First-principles data

| formula | space group | system | method | remark | top zone-centre optical mode [1/cm] | lab value |
|---|---|---|---|---|---|---|
| B₂NP | P6̄m2 | - | PBE+D3(BJ) | without LO-TO splitting | 1348 | - |
| GeSiO₄ | Cmmm | - | PBE | without LO-TO splitting | 846 | - |
| B2 cobalt aluminide | Pm3̄m | - | LDA | without LO-TO splitting | 347 | - |
| LuMg₂ | Fd3̄m | - | MACE-MPA-0 (machine-learned potential) | without LO-TO splitting | 304 | - |
| GeSi₃ | Pmn2₁ | +1.5% biaxial (001) strain at constant perpendicular cell length | LDA | without LO-TO splitting | 488 | Si0.75Ge0.25 (diamond-type random alloy, Fd-3m): highest zone-centre phonon = 502 cm⁻¹ (film, 300 K, Raman scattering) |
| Hf3TiO8 | I-42m | on the lattice of Hf3ZrO8 | SevenNet-l3i5 (machine-learned potential) | without LO-TO splitting | 702 | - |
| RuCuAl | F-43m | +1.5% biaxial strain in the (111) plane | PBE | without LO-TO splitting | 273 | - |
| rocksalt cesium fluoride | Fm3̄m | +3% (001) biaxial strain | MACE-MPA-0 (machine-learned potential) | without LO-TO splitting | 125 | CsF (Fm-3m): highest zone-centre phonon = 127 cm⁻¹ (film, far-infrared transmission) |
| ReRu₂Si | Fm3̄m | - | PBEsol | without LO-TO splitting | 227 | - |
| In₂AlP₂Sb | I4̄m2 | +1.5% (001) biaxial strain | PBE | without LO-TO splitting | 352 | - |
| tetragonal platinum(II) sulfide | - | +3% biaxial (100) strain at constant perpendicular cell length | MACE-MPA-0 (machine-learned potential) | without LO-TO splitting | 352 | - |
| α-CsCl | Pm-3m | -0.75% biaxial strain in the (111) plane | PBE | without LO-TO splitting | 80 | CsCl (Pm-3m): highest zone-centre phonon = 101 cm⁻¹ (film, far-infrared transmission) |
| barium hydride chloride | P6₃/mmc | - | r2SCAN | without LO-TO splitting | 913 | - |
| Ba2ZrTiO6 | P4/mmm | -0.5% biaxial strain in the (100) plane | rigid-ion Morse (force field) | without LO-TO splitting | 906 | - |
| BiVC2 | P63mc | -2.4% biaxial strain in the (0001) plane | SevenNet-0+D3(BJ) (machine-learned potential) | doubtful: it relaxed to a cell whose proportions differ from the given one's by over 8%; without LO-TO splitting | 837 | - |
| bismuth oxyselenide | I4/mmm | - | MACE-MPA-0+D3(BJ) (machine-learned potential) | without LO-TO splitting | 430 | - |
| PbTaO₃ | Pm3̄m | - | PBEsol | without LO-TO splitting | 554 | - |
| NiPdSi₂ | Pmn2₁ | - | PET-OMat-S (machine-learned potential) | without LO-TO splitting | 415 | - |
| MoSTe | R3m | - | LDA | without LO-TO splitting | 422 | - |
| MgZnO2 | Pmc21 | +1% uniaxial strain along [100] | rigid-ion Morse (force field) | without LO-TO splitting | 639 | - |
| Ge5Si | P-3m1 | - | Tersoff (force field) | without LO-TO splitting | 427 | - |
| CuAu-ordered InGaP2 | P-4m2 | +0.75% uniaxial strain along [110] | PBEsol | without LO-TO splitting | 336 | unstrained InGaP2 (alloy, F-43m): highest zone-centre phonon = 372 cm⁻¹ (infrared transmission) |
| cuprite (cuprous oxide) | - | +2.4% biaxial (111) strain at constant perpendicular cell length | PET-OMAD-S (machine-learned potential) | without LO-TO splitting | 598 | unstrained Cu2O (cuprite, Pn-3m): highest zone-centre phonon = 605 cm⁻¹ (single crystal, infrared reflectance with Kramers-Kronig transformation) |
| ZrNiGe₂Si₂ | C2 | - | PET-OMat-S (machine-learned potential) | without LO-TO splitting | 355 | - |